First-principles data

At the GGA-PBEsol level, MgZn3O4 in P3m1 (+1% biaxial strain in the (0001) plane) (remark: without LO-TO splitting) shows a highest optical phonon frequency at Γ of 576 cm-1.
At the GGA-PBE level, hexagonal-diamond Ge ((0001) in-plane biaxial strain of -1%) (remark: without LO-TO splitting) shows a highest optical phonon frequency at Γ of 287 cm-1. Measurements on unstrained Ge (4-layer polytype, P63/mmc) find a highest zone-centre phonon of 299 cm⁻¹ (powder, Raman).
At the GGA-PBEsol level, Sc1 Se2 Tl1 in R-3m, rhombohedral (uniaxial strain ∥ [0001]: -3.6%, transverse dimensions constant) (remark: without LO-TO splitting) shows a highest optical phonon frequency at Γ of 268 cm-1.
At the PBE+D3(BJ) level, HgO in P3221 (+0.75% biaxial strain in the (0001) plane) (remark: without LO-TO splitting) shows a highest optical phonon frequency at Γ of 552 cm-1.
At the r²SCAN level, Ga2 In1 N3 in I-4m2, tetragonal ((001) in-plane biaxial strain of +2%) (remark: without LO-TO splitting) shows a highest optical phonon frequency at Γ of 636 cm-1.
According to PBE+D3(BJ), beta-GaSe in P6_3/mmc, hexagonal (external pressure of 1.5 GPa) (remark: without LO-TO splitting) has a highest optical phonon frequency at Γ of 312 cm-1. Experimentally, GaSe (hexagonal layered (beta), P63/mmc) at ambient pressure has a highest zone-centre phonon of 306.4 cm⁻¹ (single crystal, Raman scattering).
According to r²SCAN, S1 Zr1 in P6_3/mmc, hexagonal (remark: without LO-TO splitting) has a highest optical phonon frequency at Γ of 318 cm-1.
According to r²SCAN, a sheet of Hf2Zr3S10 (-1.2% biaxial strain in its plane) (remark: without LO-TO splitting) has a highest optical phonon frequency at Γ of 351 cm-1.
According to PET-MAD-S 1.6 (machine-learned potential), Hg1 Pb1 Se1 Te1 in P3m1, trigonal (remark: without LO-TO splitting) has a highest optical phonon frequency at Γ of 143 cm-1.
At the GGA-PBEsol level, dhcp Au (remark: without LO-TO splitting) shows a highest optical phonon frequency at Γ of 148 cm-1.
At the PET-MAD-S 1.6 (machine-learned potential) level, Mo1 Re2 Ta1 in P2/m, monoclinic (remark: without LO-TO splitting) shows a highest optical phonon frequency at Γ of 200 cm-1.
According to PET-MAD-S 1.6 (machine-learned potential), Bi2O2S in I4/mmm (on the lattice of Bi2O2Se) (remark: without LO-TO splitting) has a highest optical phonon frequency at Γ of 428 cm-1.